DFT results

Q: What does HSE06+D3 give for C₂₄H₁₈N₆ (No. 2) (at 1 GPa)?
A: The lattice parameter a is 6.619 angstrom, the b lattice parameter is 8.248 angstrom, the cell length c is 9.430 angstrom, the ρ_calc is 1.471 g/cm3, the ⟨d_NN⟩ is 1.152 angstrom and the minimum first-shell distance around H is 1.019 angstrom.
In the lab, C24H18N6 (P-1) shows a = 6.899, b = 8.655, c = 9.67 Å (single crystal, 298 K, single-crystal X-ray diffraction, on the paper's own axes).

Task: estimate the rev-vdW-DF2 result for V₃S₂Te₄ (No. 156) (no spin).
Answer: lattice parameter a 3.415 angstrom, cell length c 19.88 angstrom, ρ_calc 6.016 g/cm3 and ⟨d_NN⟩ 2.584 angstrom

Task: estimate the HSE06 hybrid DFT result for InAlB₈P₆Sb₄ (No. 6) (-1% uniaxial strain along [010]).
Answer: lattice parameter a 6.166 angstrom, b lattice parameter 3.518 angstrom, cell length c 14.97 angstrom, ρ_calc 4.652 g/cm3, ⟨d_NN⟩ 2.062 angstrom and minimum first-shell distance around Sb 2.191 angstrom

Q: What does r2SCAN+D3(BJ) give for PtN₂O₂ (No. 166)?
A: The lattice parameter a is 3.145 angstrom, the ρ_calc is 6.299 g/cm3, the ⟨d_NN⟩ is 1.665 angstrom, the minimum first-shell distance around Pt is 2.038 angstrom and the first-shell Pt bond distance (max.) is 2.038 angstrom.

Q: What does r2SCAN meta-GGA give for Ru3Pd3Al5Sn (Cmm2) (+0.5% biaxial strain in the (001) plane)?
A: The lattice parameter a is 4.381 angstrom, the b lattice parameter is 13.15 angstrom, the cell length c is 5.975 angstrom, the ρ_calc is 8.452 g/cm3, the ⟨d_NN⟩ is 2.593 angstrom and the minimum first-shell distance around Al is 2.552 angstrom.

Q: What does r2SCAN+rVV10 give for Bi3GaS3Te3 (Pm) (+1.2% biaxial strain in the (001) plane)?
A: The lattice parameter a is 7.216 angstrom, the b lattice parameter is 4.167 angstrom, the cell length c is 10.49 angstrom, the ρ_calc is 6.492 g/cm3, the ⟨d_NN⟩ is 2.681 angstrom and the minimum first-shell distance around Te is 2.692 angstrom.

Task: estimate the HSE06+D3 result for Bi₃S₃O₂ (No. 139) (at 1 GPa).
Answer: lattice parameter a 3.905 angstrom, cell length c 42.23 angstrom, ρ_calc 7.790 g/cm3, ⟨d_NN⟩ 2.386 angstrom, minimum first-shell distance around O 2.322 angstrom and first-shell O bond distance (max.) 2.322 angstrom
When Bi3S3O2 (I4/mmm) at ambient pressure is measured, a = 3.967, c = 41.285 Å (diffraction).

Task: estimate the HSE06+D3 result for C₄H₁₀Cl₂N₁₀Zn (No. 15).
Answer: lattice parameter a 13.43 angstrom, b lattice parameter 9.722 angstrom, cell length c 10.95 angstrom, ρ_calc 1.865 g/cm3, ⟨d_NN⟩ 1.248 angstrom and β angle of the conventional unit cell 123.5 °
As measured, it has a = 13.358, b = 9.694, c = 10.999 Å (single crystal, 120 K, single-crystal X-ray diffraction, on the paper's own axes).

Task: estimate the HSE06+D3 result for Al₂Cd₂Se₃Te₂ (No. 164) (-1.5% biaxial strain in the (0001) plane).
Answer: lattice parameter a 4.050 angstrom, cell length c 16.96 angstrom, ρ_calc 5.315 g/cm3, ⟨d_NN⟩ 2.535 angstrom, minimum first-shell distance around Al 2.292 angstrom and first-shell Al bond distance (max.) 2.292 angstrom

Task: estimate the r2SCAN meta-GGA result for CoIrScB₂ (No. 119).
Answer: lattice parameter a 3.624 angstrom, cell length c 8.560 angstrom, ρ_calc 9.384 g/cm3 and ⟨d_NN⟩ 2.213 angstrom

Task: estimate the r2SCAN meta-GGA result for CuRh₂Hf (No. 123).
Answer: lattice parameter a 4.007 angstrom, cell length c 3.623 angstrom, ρ_calc 12.79 g/cm3 and ⟨d_NN⟩ 2.701 angstrom

Q: What does r2SCAN meta-GGA give for BeZn3TeS3 (R3m) (Cm order with 50% unlike pairs)?
A: The lattice parameter a is 7.708 angstrom, the cell length c is 9.422 angstrom, the ρ_calc is 4.399 g/cm3 and the ⟨d_NN⟩ is 2.266 angstrom.

Task: estimate the HSE06+D3 result for Sb₂AsS₂ (No. 12) (+3% biaxial strain in the (100) plane).
Answer: lattice parameter a 10.82 angstrom, b lattice parameter 4.050 angstrom, cell length c 12.84 angstrom, ρ_calc 5.061 g/cm3, ⟨d_NN⟩ 2.445 angstrom and minimum first-shell distance around As 2.426 angstrom
Experiment gives unstrained Sb2AsS2 (pääkkönenite, C2/m) a density of 5.21 g/cm³ (X-ray density).

Task: estimate the r2SCAN meta-GGA result for Zn₂Cd₅Se₂Te₅ (No. 160) (+0.8% uniaxial strain along [0001]).
Answer: lattice parameter a 4.446 angstrom, cell length c 77.54 angstrom, ρ_calc 5.587 g/cm3, ⟨d_NN⟩ 2.707 angstrom, minimum first-shell distance around Se 2.644 angstrom and first-shell Se bond distance (max.) 2.700 angstrom

Task: estimate the r2SCAN meta-GGA result for RuMo₃CN (No. 44) (-1% uniaxial strain along [100]).
Answer: lattice parameter a 4.124 angstrom, b lattice parameter 4.185 angstrom, cell length c 8.321 angstrom, ρ_calc 9.594 g/cm3, ⟨d_NN⟩ 2.083 angstrom and minimum first-shell distance around Ru 2.080 angstrom

Task: estimate the r2SCAN meta-GGA result for GaIn₃PAs₃ (No. 156).
Answer: lattice parameter a 4.195 angstrom, cell length c 13.84 angstrom, ρ_calc 5.275 g/cm3, ⟨d_NN⟩ 2.544 angstrom, minimum first-shell distance around P 2.559 angstrom and first-shell P bond distance (max.) 2.565 angstrom